DFT results

When LuFe6Ge3Si3 (space group P-6m2) (spins alternating (0001) planes) is calculated with DFT-PBE, the magnetic moment is 0.00 μB/atom.
When W$_2$MoSi$_6$ (space group C222, orthorhombic) ((100)-plane biaxial strain: +1.2%) is calculated with DFT-PBEsol, the atomic volume is 13.5 A^3/atom.
We ran DFT (LDA) on a two-dimensional (2D) nanosheet of scandium chloride (ScCl$_3$) and found that its EA is 4.60 eV.
When Ti$_7$CrN$_8$ (space group P-3m1, trigonal) is calculated with SevenNet-l3i5 (machine-learned potential), the Hill-averaged shear modulus G$_H$ is 141.6 GPa, the VRH Young's modulus is 362.4 GPa, the Poisson's ratio (Voigt–Reuss–Hill average) is 0.280, the isotropic aggregate V$_P$ is 9.257 km s⁻¹, the polycrystalline transverse sound velocity is 5.120 km s⁻¹ and the Debye temperature derived from elastic moduli is 799.4 K.
When WMoO$_6$ (space group Imma, orthorhombic) is calculated with DFT (r2SCAN), the atomic volume is 14.1 A^3/atom.
When GaIn$_2$P$_2$As (space group P3m1, trigonal) is calculated with DFT (LDA), the atomic volume is 23.9 A^3/atom.
We ran DFT-PBEsol on β-silicon nitride ((0001)-plane biaxial strain: -1.6%) (remark: without LO-TO splitting) and found that its highest Γ-point phonon frequency is 1065 cm⁻¹. In the lab, unstrained Si3N4 (beta, P63/m) shows a highest zone-centre phonon of 1045 cm⁻¹ (ceramic, 300 K, micro-Raman).
We ran DFT-PBEsol on Ta$_3$WC$_2$N$_2$ (space group Cm, monoclinic) ((100)-plane biaxial strain: +1.2%) and found that its DOS within ~0.2 eV of E$_F$ is 0.380 states/eV per atom, its total energy per atom referenced to zero strain is 7.814 meV/atom and its average in-plane stress (σ$_{xx}$ + σ$_{yy}$)/2 (tensile > 0) is 9.425 GPa.